At the rVV10 level, TiSnPtTe6 (space group P3m1) (remark: without LO-TO splitting) shows a top optical phonon of 221 cm-1.
At the vdW-DF3-opt1 level, TaNb2Ge6 (space group C222) shows a density of states within about 0.2 eV of the Fermi level of 0.395 states/eV per atom.
At the DFT-PBEsol level, MoFe2InN (space group P4/mmm) (remark: without LO-TO splitting) shows a top optical phonon of 537 cm-1.
At the DFT-PBEsol level, La6InPb3 (space group Pmm2) shows a bulk modulus of 41 GPa.
According to DFT-HSE06, PdPtF6 (space group R-3) (+1% [0001] uniaxial strain) (remark: doubtful: it relaxed to a cell whose proportions differ from the given one's by over 8%) has a density of states within about 0.2 eV of the Fermi level of 0.565 states/eV per atom, an energy relative to the unstrained cell of 0.146 meV/atom and a uniaxial stress, positive in tension of 0.341 GPa.
According to PBEsol+DMFT, Fe2Si (space group P-3m1) has a largest lasting moment of a d shell in the paramagnet of 2.301 μB and a largest instantaneous moment of a d shell of 2.572 μB.
According to DFT-PBEsol, Cs2ZrBrCl5 (space group Cm) has an energy of formation of -2.03 eV/atom.
At the DFT-r2SCAN level, Y3Sc3PtSi2 (space group P-62m) shows a volume of 22.8 Å³/atom.
According to DFT-PBEsol, CaAgCdSi2 (space group I-4m2) has a bulk modulus of 78 GPa.
According to r2SCAN+D4, SbInO3 (space group Pnma) (remark: doubtful: it includes the strain energy of another functional's geometry) has an energy of formation of -1.56 eV/atom.
At the MACE-MPA-0 (machine-learned potential) level, AlYO3 (space group P21/m) shows a volume of 13.8 Å³/atom. Experiment gives AlYO3 (P63/mmc) a volume of 12.34 Å³/atom (diffraction).
At the DFT-r2SCAN level, CsPbTlCl6 (space group P312) shows a volume of 38.1 Å³/atom.
At the DFT-HSE06 level, K3Co2BiO6 (space group C2/m) (remark: not the ground state) shows a calculated band gap of 1.99 eV.
At the MACE-MPA-0 (machine-learned potential) level, Sc3Pd2Cu (space group P4/mmm) shows a shear modulus (Hill average) of 37.49 GPa, a Young's modulus (Hill average) of 99.01 GPa, an elastic constant C11 of 131.3 GPa, an elastic constant C12 of 72.60 GPa, an elastic constant C13 of 69.68 GPa and an elastic constant C33 of 140.7 GPa.
According to optB88-vdW, Rb2AgRhH6 (space group P-3m1) (biaxially strained by -3% in the (0001) plane) has a volume of 15.4 Å³/atom.
According to DFT-PBEsol, SiS2 (space group P3221) (at 1.5 GPa) has a volume of 20.2 Å³/atom. As measured, SiS2 (I-42d) at ambient pressure has a volume of 21.34 Å³/atom (diffraction).